Calculated properties

1. Cd2MgSeTe2 (space group P3m1), (11-20)-oriented surface, thickness t = 4.5 Å: PBE ⟨d_NN⟩ 2.667 angstrom, film thickness (nucleus to nucleus) 2.971 angstrom, minimum interatomic distance 2.542 angstrom
2. β-trigermanium tetranitride (space group P63/m): HSE06 calculated band gap 3.64 eV
3. ScTaGe4 (space group F222), (1 1 0)-oriented surface, thickness t = 4.5 Å: PBE vacuum work function 4.10 eV
4. ordered Hf0.5Zr0.25Ti0.25O2 (space group P-42m): PBE highest phonon frequency at q = 0 for the cell used in the calculation 716.9 cm^-1, mixing enthalpy with respect to P-43m Zr3TiO8 and P-43m Hf3TiO8 0.476 meV atom⁻¹
5. rutile TiO2 (space group P42/mnm), (100) surface, 6.9 Å film: SevenNet-0 (machine-learned potential) E_surf 0.65 J/m2 [measured: TiO2 (rutile, P42/mnm): mean surface energy 2.2 J/m² (calorimetry)]
6. Ga2Al3P4As (space group R3m): PBEsol θ_D from the mean sound velocity 450.3 K, reciprocal of the direction-averaged inverse hole effective mass 0.246 m_0
7. AuCu2Sn3 (space group Cm), Pb_Sn (site 6 of 6), x_Pb = 8.33%: PBE DOS within ~0.4 eV of E_F 0.362 states/eV per atom
8. Sr2SeS (space group P4/mmm), (110) surface, 9.3 Å film: r2SCAN conduction band minimum below the vacuum level 1.84 eV
9. GeSiO4 (space group Cc), (010) surface, 8.9 Å film: PBE ⟨d_NN⟩ 1.659 angstrom, film thickness (nucleus to nucleus) 6.949 angstrom, minimum interatomic distance 1.609 angstrom
10. Al2AsBi (space group R3m), (11-20)-oriented surface, thickness t = 4.3 Å: PBEsol E_surf 0.48 J/m2
11. ZnPb (space group P4/mmm): PBEsol (remark: doubtful: the k-mesh, or the interpolation on it, may be too coarse) atomic volume 22.7 Å^3/atom
12. HfZrTiN3 (space group P3m1), neutral N_i, 24-atom simulation cell, +1.5% equibiaxial strain parallel to (0001): LDA DOS within ~0.4 eV of E_F 0.319 states/eV per atom
13. EuAg5 (space group P6/mmm): PBEsol (remark: doubtful) DOS within ~0.4 eV of E_F 1.045 states/eV per atom, spin polarisation in the vicinity of the Fermi level 59.60 %
14. LiGaS2 (lithium gallium disulfide) (space group Pna21): MACE-MPA-0 (machine-learned potential) atomic volume 20.7 Å^3/atom [measured: volume 20.01 Å³/atom (diffraction)]
15. ordered Mg0.2Cd0.8Te (space group Imm2), (1 0 0)-oriented surface, thickness t = 9.3 Å: MACE-MPA-0 (machine-learned potential) E_surf 0.19 J/m2
16. CoCu (space group P-6m2), (11-20)-oriented surface, thickness t = 8.6 Å: PBE DOS within ~0.2 eV of E_F 1.018 states/eV per atom, highest spin moment of any atom 1.772 μ_B
17. rock-salt TiC (space group Fm-3m), (110) surface, 15.3 Å film: PBE ⟨d_NN⟩ 2.124 angstrom, film thickness (nucleus to nucleus) 13.77 angstrom, minimum interatomic distance 2.033 angstrom
18. Ti3CN2 (space group Immm): MACE-MPA-0 (machine-learned potential) formation enthalpy -1.52 eV/atom
19. In2PSb (space group P3m1), (11-20) surface, 4.4 Å film: PBE ⟨d_NN⟩ 2.595 angstrom, film thickness (nucleus to nucleus) 3.208 angstrom, minimum interatomic distance 2.518 angstrom
20. ordered Hf0.25Ti0.75N (space group R-3m), Sn_Ti (site 2 of 2), substitution level 1/12: PBEsol DOS within ~0.4 eV of E_F 0.427 states/eV per atom
21. Nb2CN (space group R-3m), (11-20) surface, 6.3 Å film: PBE DOS within ~0.2 eV of E_F 0.559 states/eV per atom
22. HfS3 (space group P21/m), sheet, 2 layers: HSE06@PBE calculated lowest direct band-gap energy E_dir 2.060 eV [measured: HfS3 (monoclinic ZrSe3-type, P21/m): smallest direct gap 2.3 eV (nanostructure, UV-vis-NIR absorption)]
23. willemite-II trisilicon tetranitride, neutral V_Si, 28 atoms/cell: PBE calculated largest E_g near the Fermi energy 3.299 eV, calculated ε(lowest unoccupied) − ε(highest occupied) 0.000 eV [measured: undoped Si3N4 (amorphous): band gap 5.0 eV (stoichiometric)]
24. InGa3AlAs5 (space group Cm): PBEsol+D3(BJ) calculated ε(lowest unoccupied) − ε(highest occupied) 0.016 eV
25. Cd3SSeTe (space group Cm), (010) surface, 4.3 Å film: PBEsol calculated band gap 2.02 eV
26. ordered PtGe0.5Si0.5, (100) slab, thickness ≈ 7 Å, indexed as {110} in the underlying tetragonal cell, Sn substituted for the outermost Ge: PBEsol ⟨d_NN⟩ 2.466 angstrom, thickness between the outermost atoms 6.264 angstrom, minimum distance d_min from a substitution site to any atom in the rest of the slab 2.567 angstrom
27. In2GaAs3 (space group P3m1), (11-20)-oriented surface, thickness t = 4.2 Å: HSEsol ionisation energy 5.60 eV
28. TaSi2 (space group P3212), neutral Si vacancy, 27-atom cell: PBE DOS within ~0.4 eV of E_F 0.307 states/eV per atom
29. KLi4NbO5 (space group P-1): HSE06 calculated largest E_g near the Fermi energy 5.631 eV, calculated ε(lowest unoccupied) − ε(highest occupied) 5.631 eV
30. In2O3 (space group R3m), Ce substituting for In (5-fold site), 1 in 14: PBEsol substitution energy -4.02 eV
31. LaSbO4 (space group Pbcn), (010) surface, 6.5 Å film: HSE06@PBE calculated lowest direct band-gap energy E_dir 4.392 eV
32. TiGeO4 (space group Imm2), (1 0 0)-oriented surface, thickness t = 5.6 Å: PBEsol calculated lowest direct band-gap energy E_dir 4.036 eV